Computed values

Within DFT-r2SCAN, double perovskite barium indium niobate is found to have a volume per atom of 14.3 Å³ per atom.

the Ru-Pt compound Ru2Pt3 in I4/mmm was studied in DFT-r2SCAN, where its volume per atom equals 14.6 Å³ per atom.

Within DFT-r2SCAN, the Ba-Pt compound Ba4Pt in P2/m is found to have a volume per atom of 54.3 Å³ per atom.

cerium nickel ruthenium boride (Ce2Ni3Ru3B4) in P2/m was studied in DFT-r2SCAN, where its volume per atom equals 12.2 Å³ per atom.

Within DFT-r2SCAN, the Li-Ga compound Li2Ga7 in Cm is found to have a volume per atom of 18.9 Å³ per atom.

Within r2SCANh, calcium aluminum germanide (CaAl2Ge2) in P-3m1 is found to have a volume per atom of 21.5 Å³ per atom. Experimentally, CaAl2Ge2 (P-3m1) has a volume of 21.68 Å³/atom (293 K, diffraction).

Within r2SCAN+rVV10, LuBiTe3 in R-3m is found to have a volume per atom of 34.1 Å³ per atom.

the Sr-In-Bi compound SrIn2Bi2 in P63/mmc was studied in DFT-r2SCAN, where its volume per atom equals 36.2 Å³ per atom.

Within r2SCAN+rVV10, barium cerium iodide (BaCeI6) in P-31c is found to have a volume per atom of 47.4 Å³ per atom.

magnesium vanadium oxide (MgV3O6) in C2/m was studied in DFT-r2SCAN, where its volume per atom equals 10.0 Å³ per atom.

Within DFT-r2SCAN, TiAl3-type NbGa3 is found to have a volume per atom of 15.7 Å³ per atom. Experimentally, it has a volume of 15.69 Å³/atom (diffraction).

cinnabar-type mercury(II) selenide in P3221 was studied in DFT-r2SCAN, where its volume per atom equals 27.8 Å³ per atom. As measured, HgSe (F-43m) has a volume of 27.98 Å³/atom (diffraction).

Within r2SCAN+rVV10, GeO in P212121 is found to have a volume per atom of 14.8 Å³ per atom.

Within DFT-r2SCAN, zirconium niobium silicide (ZrNb3Si4) in Pm-3m (without spin polarization) is found to have a volume per atom of 17.6 Å³ per atom.

the Ho-Rh-Ga compound Ho4RhGa12 in Im-3m was studied in DFT-r2SCAN, where its volume per atom equals 18.1 Å³ per atom.

nickel zinc boride (Ni3ZnB2) in C2/m was studied in DFT-r2SCAN, where its volume per atom equals 9.2 Å³ per atom. When it is measured, the volume is 9.49 Å³/atom (293 K, diffraction).